- sodium gallium arsenide (NaGaAs) in C2/m, -3% equibiaxial strain in (001): BEEF-vdW atomic volume 24 Å³ per atom
- TiIr2In intermetallic in Fm-3m: PBEsol atomic volume 16 Å³ per atom
- glaserite-type V2YK3O8: BEEF-vdW atomic volume 17 Å³ per atom; vs lab value: volume = 16.37 Å³/atom (293 K, diffraction)
- Al3GaAs3Sb in Cm: HSE06 atomic volume 24 Å³ per atom
- indium gallium nitride (InGaN2) in R3m, -1% equibiaxial strain in (0001): PBEsol atomic volume 13 Å³ per atom
- ZrTa2Nb3 intermetallic in P4/mmm: r2SCAN atomic volume 19 Å³ per atom
- barium molybdenum oxide (Ba3MoO6) in C2/m: r2SCAN atomic volume 17 Å³ per atom
- MgAg2PbS4 in P-42m: r2SCAN atomic volume 25 Å³ per atom